When tin-site bismuth ($\mathrm{Bi_{Sn}}$) (9-fold site) in La$_{10}$O$_3$Sn$_4$ [I4/mmm, tetragonal] (1 in 8) is calculated with LDA, the density of states within about 0.4 eV of the Fermi energy is 0.818 states/eV per atom.
When AlBa$_3$O$_5$ [I4/mcm, tetragonal] is calculated with vdW-DF2, the density of states within about 0.4 eV of the Fermi energy is 0.921 states/eV per atom.
When MoIrSi [Pnma] is calculated with r2SCAN+SOC, the density of states within about 0.4 eV of the Fermi energy is 0.681 states/eV per atom.
When MoTa$_3$ [P$\bar{1}$, triclinic] is calculated with HSE06, the density of states within about 0.4 eV of the Fermi energy is 0.839 states/eV per atom.
When GaGe$_3$Ir$_4$Y$_2$ [P$\bar{4}$m2, tetragonal] is calculated with r2SCAN+rVV10+SOC, the density of states within about 0.4 eV of the Fermi energy is 0.474 states/eV per atom.
We ran PBEsol on AsPd$_3$ [P1, triclinic] and found that its density of states within about 0.4 eV of the Fermi energy is 0.426 states/eV per atom.
When PdYZn$_4$ [F$\bar{4}$3m, cubic] is calculated with PBEsol, the density of states within about 0.4 eV of the Fermi energy is 0.554 states/eV per atom.
When a neutral native germanium interstitial ($\mathrm{Ge_{i}}$) in Ge$_3$Pt$_2$W [Pmc2$_1$, orthorhombic] (24-atom cell) is calculated with r2SCAN+SOC, the density of states within about 0.4 eV of the Fermi energy is 0.309 states/eV per atom.
We ran HSE06 on Pd7Cu2 [C2/m] and found that its density of states within about 0.4 eV of the Fermi energy is 0.694 states/eV per atom.
We ran MS0 on Cd6NiPtAu4 [I4/mmm] and found that its density of states within about 0.4 eV of the Fermi energy is 0.344 states/eV per atom.
When CuGa$_2$Hf$_6$ [P$\bar{6}$2m, hexagonal] is calculated with optB86b-vdW, the density of states within about 0.4 eV of the Fermi energy is 0.952 states/eV per atom.
When N$_3$Y$_2$Zr [I4/mmm, tetragonal] is calculated with LDA, the density of states within about 0.4 eV of the Fermi energy is 0.188 states/eV per atom.
When MgO$_4$V$_2$ [I4$_1$/amd, tetragonal] is calculated with vdW-DF-cx, the density of states within about 0.4 eV of the Fermi energy is 0.651 states/eV per atom and the largest single-site spin moment (m$_{max}$) is 1.532 Bohr magnetons. Experimentally, it has an ordered moment of 0.7 μB (for V, neutron diffraction).
When aluminum-site silicon ($\mathrm{Si_{Al}}$) (next to 6 Al and 8 Ru) in Al$_4$AuRu$_3$ [Pmmm, orthorhombic] (1 in 16) is calculated with r2SCAN-L, the density of states within about 0.4 eV of the Fermi energy is 0.211 states/eV per atom.
When a neutral O vacancy (site 2 of 3) in Ag2P2O7 [C2/m] (33-atom cell) is calculated with BLYP, the density of states within about 0.4 eV of the Fermi energy is 0.302 states/eV per atom.
We ran HSE06+D3(BJ) on neutral antisite tellurium on the sulfur sublattice ($\mathrm{Te_{S}}$) (site 4 of 5) in Hf$_2$S$_5$Te$_3$Zr$_2$ [P1, triclinic] (24-atom cell) and found that its density of states within about 0.4 eV of the Fermi energy is 0.094 states/eV per atom.
When the (001) surface of SrRh2As2 [P21/c] (12.6 Å film) is calculated with PBEsol, the density of states within about 0.4 eV of the Fermi energy is 0.436 states/eV per atom.
We ran PBEsol on Ta5Nb2MoC8 [Pm] and found that its density of states within about 0.4 eV of the Fermi energy is 0.693 states/eV per atom, its ω$_{max}$(Γ) of the simulation cell is 707.0 cm^-1 and its E$_{mix}$ (ref. Ta$_3$NbC$_4$ and NbMo$_3$C$_4$, both Fmm2) is 2.423 meV/atom.
We ran PBEsol on Nb$_3$Ru$_4$Ta [I4/mmm, tetragonal] and found that its density of states within about 0.4 eV of the Fermi energy is 1.071 states/eV per atom.
We ran rSCAN on CdCuMg$_3$Si$_2$Zn$_2$ [Amm2, orthorhombic] and found that its density of states within about 0.4 eV of the Fermi energy is 0.296 states/eV per atom.
We ran r2SCAN on a neutral vacancy on the zinc sublattice ($\mathrm{V_{Zn}}$) in Ca$_2$Ga$_2$LaZn$_2$ [R$\bar{3}$m, rhombohedral] (28-atom cell) and found that its density of states within about 0.4 eV of the Fermi energy is 0.560 states/eV per atom.
When Na$_4$O$_5$Tc [I4, tetragonal] is calculated with r2SCAN, the density of states within about 0.4 eV of the Fermi energy is 0.385 states/eV per atom.
When Ni$_2$Zr$_5$ [P$\bar{1}$, triclinic] is calculated with HSE06, the density of states within about 0.4 eV of the Fermi energy is 0.760 states/eV per atom.
We ran r2SCAN-L on a neutral C interstitial in Pd5AuIn6 [P2/m] (24-atom cell) and found that its density of states within about 0.4 eV of the Fermi energy is 0.288 states/eV per atom.